PBE0@PBE run on rhombohedral Tl2Al2SO3 (R-3m, rhombohedral) finished: calculated band gap = 3.18 eV
DFT-PBEsol run on gupeiite (triiron silicide) finished: mean Fermi velocity = 2.210 10⁵ m/s, largest spin moment on one atom = 2.451 μB, Drude plasma energy (mean over directions) = 3.877 eV, resistivity times mean free path, ρλ (mean over directions) = 9.652 10⁻¹⁶ Ω m²; vs measured: ordered moment = 1.35 μB (DO3 ordered, for Fe, polarized neutron diffraction)
DFT-PBE run on orthorhombic HfPdTi intermetallic (Pnma, orthorhombic), under 10 GPa finished: lattice constant a = 6.210 Å, lattice constant b = 4.359 Å, lattice constant c = 7.707 Å, density = 10.60 g/cm³, mean distance to the nearest neighbour = 2.577 Å
optB88-vdW run on tetragonal ordered Ba0.5Sr0.5Hf0.5Ti0.5O3 (P42/mmc, tetragonal) (remark: doubtful: it includes the strain energy of another functional's geometry) finished: energy of formation = -3.68 eV/atom
r²SCAN+D3(BJ)-ATM run on rocksalt zinc monoxide, -0.5% equibiaxial strain in (001) finished: volume = 9.6 Å³/atom; vs measured: unstrained ZnO (P63mc): volume = 11.90 Å³/atom (293 K, diffraction)
CHGNet 0.3.0 (machine-learned potential) run on rhombohedral hafnium germanate (HfGeO4) (R-3m, rhombohedral) finished: volume = 10.2 Å³/atom; vs measured: HfGeO4 (I41/a): volume = 10.34 Å³/atom (diffraction)
DFT-PBEsol run on orthorhombic ordered PbS0.25Se0.5Te0.25 (Pmm2, orthorhombic) (remark: doubtful: the gap is so narrow that the bands may be crossed or inverted) finished: calculated smallest direct gap = 0.027 eV
PET-OMat-S (machine-learned potential) run on hexagonal WMo2N3 (tungsten molybdenum nitride) (P-6m2, hexagonal) finished: shear modulus (Hill average) = 219.2 GPa, Young's modulus (Hill average) = 543.6 GPa, energy relative to the P-3m1 order = -0.076 meV/atom
DFT-PBEsol run on AlTaO4 (Cmc21), +2.25% biaxial strain in the (001) plane (remark: doubtful) finished: hole mass (harmonic mean over directions) = 1.118 m_e
DFT-PBE run on BaSrTi2O6 (Pm), -1.5% uniaxial strain along [100] finished: longest distance from Ti to its first shell of neighbours = 2.312 Å, mean transverse strain = 0.647 %
rSCAN run on monoclinic SnZnSi2O6 (C2/c, monoclinic), +1.5% equibiaxial strain in (100) finished: hole mass (harmonic mean over directions) = 4.285 m_e
PET-MAD-S 1.6 (machine-learned potential) run on TiRuCN (R3m) (remark: without LO-TO splitting) finished: top optical phonon = 632 cm-1